Computed values

vdW-DF-cx run on Li6Rb5B11O22 [#5] finished: volume per atom = 12.5 Å³/atom [lab value: volume 12.34 Å³/atom (153 K, diffraction)]
OFR2 run on kesterite Cu2ZnGeS4 [I-4] finished: volume per atom = 18.3 Å³/atom
r2SCAN0 run on O3-VLiO2 finished: volume per atom = 8.8 Å³/atom
MS2 run on Hg3AsS4Br [#186] finished: volume per atom = 26.0 Å³/atom
HSE run on beta-germanium disulfide (remark: it relaxed far from the starting structure) finished: volume per atom = 31.2 Å³/atom [lab value: volume 25.78 Å³/atom (diffraction)]
vdW-DF-cx run on Mn2CaO4 marokite finished: volume per atom = 10.7 Å³/atom [lab value: volume 10.64 Å³/atom (2 K, diffraction)]
HSE run on Sn3Hf5 [#193] finished: volume per atom = 21.7 Å³/atom [lab value: volume 22.19 Å³/atom (diffraction)]
HSE run on MnGeAs2 [I-42d] finished: volume per atom = 24.0 Å³/atom
rVV10 run on Sm2Mn3Sb4S12 [C2/m] finished: volume per atom = 22.5 Å³/atom [lab value: volume 22.05 Å³/atom (293 K, diffraction)]
RPBE run on D023 hafnium trialuminide [#139] finished: volume per atom = 17.6 Å³/atom
r2SCANh run on Tm2S3 [Ia-3] finished: volume per atom = 24.3 Å³/atom [lab value: volume 24.35 Å³/atom (diffraction)]
SCAN run on benitoite (TiBaSi3O9) finished: volume per atom = 13.3 Å³/atom [lab value: volume 13.31 Å³/atom (diffraction)]
GGA-PBEsol run on ulexite (NaCaB5O6(OH)6·5H2O) finished: volume per atom = 8.2 Å³/atom [lab value: volume 8.61 Å³/atom (diffraction)]
LDA run on willemite (zinc silicate) finished: volume per atom = 12.0 Å³/atom [lab value: volume 12.52 Å³/atom (diffraction)]
r2SCANh run on C15 ZrZn2 [Fd-3m] finished: volume per atom = 16.6 Å³/atom [lab value: volume 16.86 Å³/atom (diffraction)]
optB88-vdW run on GaZrPd2 [#225] finished: volume per atom = 16.8 Å³/atom